DFT results

According to HSE03, a two-dimensional structure of O1-nickel dioxide (2-layer-thick film) has an ionization energy of 9.4 eV.

According to DFT-PBEsol, a two-dimensional structure of TaMoSe₄ in Cm (2-layer-thick film) has a work function of 5.5 eV.

At the DFT-PBE level, Na₄Ta₂NbBiO₁₂ in I4/mmm (remark: doubtful) shows a calculated band gap of 1.1 eV.

According to PBE+D3(BJ), the (100) face of Cd₃SeTe₂ in I-4m2 (film thickness 6.7 Å) has an electron affinity of 3.9 eV.

At the SevenNet-l3i5 (machine-learned potential) level, GaScAl2O6 in R3 shows an elastic constant C44 of 94.09 GPa, a highest zone-centre vibration of the computed cell of 685.1 cm⁻¹ and an energy of mixing from GaAl3O6 and GaSc3O6 in the R3 structure of 26.54 meV/atom.

At the DFT (r2SCAN) level, the (100) face of HfZrTi₂O₈ in I-4m2 (film thickness 3.4 Å) (remark: doubtful: it includes the strain energy of another functional's geometry) shows a surface energy of 1.0 J/m².

At the DFT-PBEsol level, the (110) face of CdTe (cadmium telluride) (film thickness 6.9 Å) shows a mean distance to the nearest neighbour of 2.771 Å, a distance between the film's outermost nuclei of 4.978 Å and a shortest distance between two atoms of 2.759 Å.

According to revTPSS, the (11-20) face of Al₅PAs₃Sb in R3m (film thickness 6.1 Å) (remark: doubtful: it includes the strain energy of another functional's geometry) has a surface energy of 0.7 J/m².

At the WC level, the (110) face of MgLuLi₂ in Fm-3m (film thickness 12.5 Å) (remark: doubtful: it includes the strain energy of another functional's geometry) shows a surface energy of 0.9 J/m².

According to DFT-PBEsol, Zn_Al (site 2 of 3) in Ga₂Al₃P₄As in Cm (1 of 9 replaced) has a substitution energy of 1.3 eV.

According to DFT-PBE, a sheet of 2H-SnS2 in P-3m1 (5 layers) has a calculated band gap of 1.4 eV. In the lab, SnS2 (P-3m1) shows a band gap of 2.27 eV (monolayer).

According to MACE-MPA-0 (machine-learned potential), NbPt₂Al₃ in Pmc2₁ (remark: doubtful: it relaxed to a cell whose proportions differ from the given one's by over 8%) has a shear modulus (Hill average) of 56.11 GPa, a Young's modulus (Hill average) of 150.3 GPa, a Poisson's ratio (Hill average) of 0.339, a longitudinal speed of sound in a polycrystal of 4.782 km/s, a transverse speed of sound in a polycrystal of 2.360 km/s and an elastic Debye temperature of 316.4 K.

At the DFT (r2SCAN) level, InGaO₃ in R32 shows a calculated band gap of 2.3 eV. In experiments on InGaO3 (β-Ga2O3 type, C2/m), the band gap is 3.3 eV (approximate).

According to hybrid DFT (HSE06), BaSrRuSnO₆ in I-4 has a largest spin moment on one atom of 1.209 μB.

At the DFT (LDA) level, the (110) face of ScPdZnAl in F-43m (film thickness 6.8 Å) (remark: doubtful: it includes the strain energy of another functional's geometry) shows a surface energy of 1.7 J/m².

According to HSE06@PBE, ordered ZnS₀.₅Se₀.₅ in P3m1 has a calculated widest gap near the Fermi level of 2.644 eV and a calculated gap between filled and empty levels of 2.644 eV.

According to HSE06+D3(BJ), a sheet of rhombohedral Sb2Se3 in R-3m (2 layers) (remark: doubtful: the step to a band edge, which was taken from another method's bands, may not hold here) has a calculated smallest direct gap of 0.579 eV. In the lab, bulk Sb2Se3 (phase not stated) shows a smallest direct gap of 1.17 eV (polycrystal, stoichiometric).

At the DFT (LDA) level, P_C (3-fold site) in SnSi₂CGe₂ in P1 (1 of 6 replaced) (remark: doubtful: it includes the strain energy of another functional's geometry) shows a substitution energy of -2.7 eV.

According to DFT (r2SCAN), Ge substituting for Al in wurtzite AlAs in P63mc (1 in 24) (remark: doubtful: it includes the strain energy of another functional's geometry) has a substitution energy of 2.1 eV.

According to DFT (r2SCAN), corundum-type indium sulfide has a formation energy of -0.8 eV per atom. Measurements on In2S3 (I41/amd) find a formation enthalpy of -360 kJ/mol (298 K, thermochemical tables).

According to DFT (LDA), In₅GaAs₆ in Cm has a formation energy of -0.2 eV per atom.

At the HSE06@PBE level, the (110) face of GaP (gallium phosphide) (film thickness 3.9 Å) shows a calculated band gap of 2.6 eV. In the lab, bulk GaP (cubic, F-43m) shows a band gap of 2.26 eV (300 K).

At the rev-vdW-DF2 level, the (010) surface of ZrTiNbN3 in Imm2 (6.6 Å film) (remark: doubtful: it includes the strain energy of another functional's geometry) shows a surface energy of 1.6 J/m².

At the DFT-PBEsol level, W2MoO9 in Cmmm shows a formation energy of -2.1 eV per atom.